We ran r²SCAN on TaNbSn in Cmcm, orthorhombic and found that its heat of formation is -0.11 eV per atom.
We ran r²SCAN+U+rVV10 on TlCrO3 in R3c, rhombohedral and found that its heat of formation is -1.62 eV per atom.
When Sr3PbN in Pm-3m is calculated with PBE, the heat of formation is -0.59 eV per atom.
We ran r²SCAN on LuIr3Si2 in P6/mmm, hexagonal and found that its heat of formation is -0.94 eV per atom.
When Zr6NiBi2 in P-62m, hexagonal is calculated with r²SCAN, the heat of formation is -0.44 eV per atom.
We ran r²SCAN on Li2MgCl4 in Imma and found that its heat of formation is -2.12 eV per atom.
We ran r²SCAN on KLaCdO3 in R3m, rhombohedral and found that its heat of formation is -2.30 eV per atom.
We ran PBEsol on Y2NiTe6 in Amm2, orthorhombic and found that its heat of formation is -0.84 eV per atom.
When KAsO2 in Pbcm, orthorhombic is calculated with r²SCAN, the heat of formation is -1.67 eV per atom.
When RbKWO4 in C2/m, monoclinic is calculated with r²SCAN+rVV10, the heat of formation is -2.38 eV per atom.
When Al(IO3)3 in P6_3, hexagonal is calculated with r²SCAN, the heat of formation is -0.86 eV per atom.
When B1 TbTe is calculated with r²SCAN, the heat of formation is -1.54 eV per atom. As measured, it has a formation enthalpy of -340 kJ/mol (powder, 298 K, EMF of concentration cells).
When Ba3SnN in P6_3/mmc, hexagonal is calculated with r²SCAN, the heat of formation is -0.73 eV per atom.
When ZrTeSe in P3m1, trigonal is calculated with r²SCAN+D4, the heat of formation is -1.32 eV per atom.
We ran r²SCAN on Ni2CuCdN in P4/mmm and found that its heat of formation is -0.01 eV per atom.
We ran r²SCAN on NaAlF4 in C2 and found that its heat of formation is -3.58 eV per atom.
We ran r²SCAN on SrSiTeO6 in P312 and found that its heat of formation is -2.31 eV per atom.
When CaBe2Ge2-type YIr2Si2 is calculated with r²SCAN, the heat of formation is -1.15 eV per atom.
We ran r²SCAN+rVV10 on NaMnAs in P4/nmm, tetragonal and found that its heat of formation is -0.67 eV per atom.
We ran PBEsol on SrAl6Si4 in R-3c, rhombohedral and found that its heat of formation is 0.03 eV per atom.
When Na2ZnSiTe4 in I-4 is calculated with r²SCAN+rVV10, the heat of formation is -0.59 eV per atom.
When Ir3ZnAl2 in P4/mmm, tetragonal is calculated with r²SCAN, the heat of formation is -0.83 eV per atom.
We ran r²SCAN+rVV10 on NaLi3MoO5 in Cc and found that its heat of formation is -2.23 eV per atom.
When SnBrF in Pnma, orthorhombic is calculated with r²SCAN+rVV10, the heat of formation is -1.64 eV per atom.
We ran PBEsol on Ru2TaGe in Fm-3m, cubic and found that its heat of formation is -0.31 eV per atom.
When LaRu2SiP in I4mm, tetragonal is calculated with optB86b-vdW, the heat of formation is -0.98 eV per atom.
When Bi3SnIF in P-3m1, trigonal is calculated with r²SCAN+rVV10, the heat of formation is -0.65 eV per atom.
We ran PBEsol on HfOsAs in P-62m, hexagonal and found that its heat of formation is -0.59 eV per atom.
When Ac2Rh3Zn in R-3m, rhombohedral is calculated with r²SCAN, the heat of formation is -0.61 eV per atom.
When Tc2Be in I4/mmm, tetragonal is calculated with r²SCAN, the heat of formation is -0.20 eV per atom.
We ran r²SCAN on TlSe-type TlInS2 and found that its heat of formation is -0.68 eV per atom.
We ran r²SCAN on CaNH in R3m, rhombohedral and found that its heat of formation is -0.89 eV per atom.